First-principles data

| Compound | Symmetry | Case | Method | Remark | Result | measured |
|---|---|---|---|---|---|---|
| trigonal CuTi2SbO6 | P31m | - | r²SCAN | - | net magnetization 0.00 μ_B/atom | - |
| hexagonal WRe4OsC3 | P-6m2 | - | r²SCAN | - | mass density 18.42 g/cc; energy above the convex hull of competing phases 27 meV atom⁻¹; atomization energy per atom 7.76 eV/atom; total density of states (TDOS) at E_F 0.27 per eV per atom | - |
| monoclinic Tc5RuSb | P2_1/m | no spin | r²SCAN | - | volume per atom 14.9 Å³/atom | - |
| tetragonal ErCoGe | P4/nmm | double counting: fixed, bands: pbesol, kelvin: 600 | PBEsol+DMFT at 600 K with a fixed double counting, paramagnetic | 4f levels left out; 4f moments left out | calculated paramagnetic-phase band gap from dynamical mean-field theory 0.0 eV; correlation-induced mass enhancement calculated with DMFT 1.80; linear specific-heat coefficient γ (DMFT, per f.u.) 14.1 mJ/(mol K²); largest persistent on-site moment along one axis in the paramagnetic DMFT solution 0.50 μB; highest DMFT-calculated instantaneous local moment along the quantization axis 1.47 μB | - |
| YFeC | P42/mmc | - | r²SCAN | - | formation enthalpy -0.28 eV/atom | - |
| rhombohedral Pt3P4 | R-3m | - | r2SCAN+rVV10 | - | volume per atom 16.2 Å³/atom | - |
| tetragonal NaBaInP2 | I-4m2 | - | HSEsol | - | formation enthalpy -0.66 eV/atom | - |
| Sr2Ca3O5 | R-3m | - | r²SCAN | - | volume per atom 15.1 Å³/atom | - |
| monoclinic Sr2VO4F | Pc | - | r²SCAN | - | net magnetization 0.00 μ_B/atom | - |
| monoclinic Ba2LaAg2 | C2/m | - | r²SCAN | - | mass density 5.69 g/cc; energy above the convex hull of competing phases 23 meV atom⁻¹; atomization energy per atom 2.94 eV/atom; total density of states (TDOS) at E_F 0.84 per eV per atom | - |
| orthorhombic Fe3O4F | Cmcm | - | HSE | - | calculated smallest valence-to-conduction band separation at the same k-point 3.38 eV | - |
| hexagonal ScHfFe6 | P-6m2 | - | r²SCAN | - | bulk modulus K 143 GPa | - |
| Ti6Fe7Zn5 | P-3m1 | - | r²SCAN | - | mass density 6.68 g/cc; energy above the convex hull of competing phases 31 meV atom⁻¹; atomization energy per atom 4.00 eV/atom; total density of states (TDOS) at E_F 0.57 per eV per atom | - |
| orthorhombic K2NaFe3O6 | Cmc2_1 | - | r2SCAN+U | - | net magnetization 0.00 μ_B/atom | - |
| tetragonal copper(II) oxide | I4_1/acd | - | r2SCAN+U+rVV10 | - | volume per atom 9.6 Å³/atom | CuO (C2/c): volume = 9.85 Å³/atom (diffraction) |
| Li2NiMo3N6 | P6322 | - | r²SCAN | the magnetic order is undecided | maximum atomic magnetic moment μ_max 1.21 μB; magnetisation μ_0M 0.14 T; unsigned degree of spin polarisation at E_F 27 %; energy change from FM to the most stable non-FM ordering 1 meV per magnetic atom | - |
| K7Mg3Ru2Nb2O12F9 | P4/nmm | - | r²SCAN | - | mass density 4.19 g/cc; energy above the convex hull of competing phases 15 meV atom⁻¹; atomization energy per atom 4.96 eV/atom | - |
| rhombohedral gadolinium aluminate | R-3c | - | r²SCAN | - | formation enthalpy -3.57 eV/atom | GdAlO3 (perovskite, Pnma): formation enthalpy = -1785 kJ/mol (298 K) |
| hexagonal Mo3Ge2 | P6_3/mmc | - | the learned potential PET-MAD, at its own relaxed structure and not DFT's | - | equilibrium volume predicted by a machine-learned interatomic potential 15.19 Å³/atom; MLFF-predicted E_form after MLFF relaxation 0.033 eV/atom; energy relative to competing phases from a machine-learning potential at its own optimized geometries 179 meV atom⁻¹ | - |
| Mn2AuAl | Fm-3m | - | r²SCAN | - | formation enthalpy -0.23 eV/atom | - |
| orthorhombic Sr9Ni3O14 | Pmmm | - | r²SCAN | - | bulk modulus K 113 GPa | - |
| (112)-oriented orthorhombic divanadium phosphide surface | Pnma | - | r²SCAN | - | WF 4.23 eV | - |
| orthorhombic InZr2TiN5 | Cmcm | - | r²SCAN | - | volume per atom 11.9 Å³/atom | - |
| Cd9Br16 | R-3 | - | HSE | - | calculated smallest valence-to-conduction band separation at the same k-point 1.42 eV | - |
| monoclinic Cr5ZnN2 | C2/m | double counting: following, bands: r2scan, kelvin: 600 | r2SCAN+DMFT at 600 K, paramagnetic | - | calculated paramagnetic-phase band gap from dynamical mean-field theory 0.0 eV; DMFT persistent local moment 1.15 μB; equal-time local moment from DMFT 2.42 μB | - |
| (110)-oriented cubic Ba3SrHf2Re2O12 surface | Pn-3m | - | r²SCAN | may be polar | surface energy 1.79 J m-2 | - |
| Na3LiFe4O12 | R3 | - | r²SCAN | - | bulk modulus K 99 GPa | - |
| tetragonal BaMn2BiAs | I4mm | - | a study of an altermagnet's splitting in HSE06 (with r2SCAN's k-mesh correction) | from a coarse k-mesh | mean altermagnetic spin-splitting energy calculated with the HSE06 hybrid functional 0.106 eV | - |
| orthorhombic Ba3IrO5 | Pnnm | - | r2SCAN+rVV10 | - | net magnetization 0.11 μ_B/atom | - |
| BaNi4O8 | R-3m | - | r2SCAN+U | - | spin-spiral stabilization energy relative to the most stable collinear configuration 0.0 meV per magnetic atom; fraction of the spin-twist energy cost canceled by competing exchange interactions 0.00 %; deviation from collinearity of the nearest mutually rotated spins in the spin spiral 0.00 °; turn angle per unit length of the magnetic spiral 0 ° per nm | - |
| monoclinic Na10Ni7Al12O36 | C2/m | - | r²SCAN | the magnetic order is undecided | maximum atomic magnetic moment μ_max 1.63 μB; magnetisation μ_0M 0.04 T; energy change from FM to the most stable non-FM ordering 0.0 meV per magnetic atom | - |
| RhGa3 | Cmcm | - | r²SCAN | - | mass density 8.33 g/cc; energy above the convex hull of competing phases -1 meV atom⁻¹; atomization energy per atom 3.94 eV/atom; total density of states (TDOS) at E_F 0.30 per eV per atom | - |